Zr3TiO8 (P-43m), at 7.5 GPa; PET-OMAD-S (machine-learned potential); average volume per atom: 10.4 Å^3/atom
NaCl-type InP, +1.6% strain applied along the [110] axis; LDA; average volume per atom: 20.3 Å^3/atom [experiment: unstrained InP (F-43m): volume = 25.41 Å³/atom (diffraction)]
Zn₃MgTeSe₃ (Cm, monoclinic); PET-OMAD-S (machine-learned potential); average volume per atom: 24.7 Å^3/atom
ordered In₀.₆₂₅Ga₀.₃₇₅Se (P3m1, trigonal); r²SCAN+D3(BJ); average volume per atom: 27.7 Å^3/atom
GaBa₂Se₄ (P2₁/c, monoclinic); rev-vdW-DF2; average volume per atom: 31.5 Å^3/atom
Rb2SnH5F (I4mm); GGA-PBEsol; average volume per atom: 16.9 Å^3/atom
Sc₂GeSe₄ (C2/m, monoclinic); GGA-PBEsol; average volume per atom: 23.6 Å^3/atom
Pb₄S₃ (R3̄m, rhombohedral); r²SCAN; average volume per atom: 27.4 Å^3/atom
AlCo₅ (P6̄2m, hexagonal), at p = 2 GPa; GGA-PBEsol; average volume per atom: 10.6 Å^3/atom
MoNiH₆ (R3̄m, rhombohedral); vdW-DF2; average volume per atom: 6.4 Å^3/atom
Cd₂Ca₆N (Fm3̄m, cubic); GGA-PBEsol; average volume per atom: 27.6 Å^3/atom
C54 TiGe2 (Fddd); PET-OMat-S (machine-learned potential); average volume per atom: 16.2 Å^3/atom [experiment: volume = 15.97 Å³/atom (diffraction)]
HgCdMg₂Te₄ (I4̄, tetragonal), -1.5% (001) biaxial strain; r²SCAN; average volume per atom: 34.1 Å^3/atom
ordered Zr₀.₅Ti₀.₅Se₃ (P1̄, triclinic); r²SCAN+D3(BJ); average volume per atom: 22.8 Å^3/atom
La2Ni3 (P-3m1); HSE; average volume per atom: 23.2 Å^3/atom [experiment: La2Ni3 (Cmce): volume = 19.68 Å³/atom (diffraction)]
Sn₃Pd₂Ca₂Ge (Cm, monoclinic); PET-OMat-S (machine-learned potential); average volume per atom: 22.7 Å^3/atom